{"formula": "monoclinic Bi3SbTe6", "sg": "Pm, No. 6", "case": "+2.4% uniaxial strain along [100]", "xc": "HSE06 hybrid DFT", "theoretical Eg^dir [eV]": 0.598}
{"formula": "W3MoS8", "sg": "Pmm2", "case": "-1.2% biaxial strain in the (010) plane", "experiment": "Mo0.25W0.75S2 (alloy, P63/mmc): optical gap = 1.9 eV (1 layer, reflectance contrast at room temperature)", "xc": "HSE06@PBE", "theoretical Eg^dir [eV]": 1.860}
{"formula": "trigonal LiBS2 (lithium metathioborate)", "sg": "P3m1, No. 156", "case": "+1% uniaxial strain along [0001]", "xc": "DFT-LDA", "theoretical Eg^dir [eV]": 1.355}
{"formula": "cubic SrTiO3", "sg": "Pm-3m", "case": "+3% uniaxial strain along [001]", "experiment": "unstrained SrTiO3 (cubic perovskite, Pm-3m): smallest direct gap = 3.77 eV (single crystal, 300 K, spectroscopic ellipsometry)", "xc": "GW (G₀W₀@PBE)", "theoretical Eg^dir [eV]": 3.513}